DFT results

formula  space group  system  functional  remark  result  observed
TcPt3O6  Cmmm  -  PBEsol+DMFT  -  maximum dynamically screened moment of a d shell in the paramagnetic state 0.018 μB; maximum equal-time d-shell moment 1.128 μB; quasiparticle mass renormalisation 1.015  -
TaNbIr10  No. 12  -  HSE06  -  bulk modulus B_0 363 GPa  -
CsRuO3  No. 14  -  PBEsol  not the ground state  V/N 20.3 Å³/atom  -
BiSbSe2Te  P3m1  -  r2SCAN+rVV10  -  hole effective mass (harmonic mean over directions) 0.653 m_e  -
Rh3MnAs4  Pm  -  PBEsol+DMFT  -  maximum dynamically screened moment of a d shell in the paramagnetic state 2.557 μB; maximum equal-time d-shell moment 2.978 μB  -
Mn3Co  No. 115  -  PBEsol  -  theoretical E_g 0.00 eV  -
Li3GaH6  C2/m  -  PET-OMat-S (machine-learned potential)  without LO-TO splitting  highest Γ-point phonon frequency 1507 1/cm  -
Sn2LaTaO6  No. 148  -  mBJ  -  CBM effective mass 2.27 m_e  -
Ta2IrAl3  No. 194  at p = 16 GPa  TPSS  -  DOS near E_F (about ±0.4 eV) 0.487 states/eV per atom  -
In4GaP4Bi  No. 160  (0001)-plane biaxial strain: -1%  PET-MAD-S 1.6 (machine-learned potential)  -  V/N 26.3 Å³/atom  -
Rh4AuMg3  No. 65  -  BEEF-vdW  -  theoretical E_g 0.00 eV  -
Cu2GaAlO4  No. 164  -  GW (G0W0 from PBE)  -  theoretical E_g 2.54 eV  CuAl0.5Ga0.5O2 (alloy, R-3m): band gap = 2.84 eV (optical absorption)
PtNiAg2Al6  No. 38  -  BEEF-vdW  -  DOS near E_F (about ±0.2 eV) 0.236 states/eV per atom  -
Mg2Hg3ZnS6  P3m1  at 0.5 GPa  HSE06  -  CBM effective mass 0.16 m_e  -
Ni3In2Te2  C2/m  on the lattice of Ni3Bi2Te2  WC  -  DOS near E_F (about ±0.2 eV) 0.586 states/eV per atom  -
ZrTi2Si3  No. 139  -  SevenNet-l3i5 (machine-learned potential)  -  V/N 17.5 Å³/atom  -